We ran rigid-ion Morse (force field) on cubic perovskite SrSiO3 (ε_[110] = -0.8%, uniaxial) and found that its volume is 10.4 Å³ per atom. As measured, unstrained SrSiO3 (C2/c) has a volume of 14.92 Å³/atom (293 K, diffraction).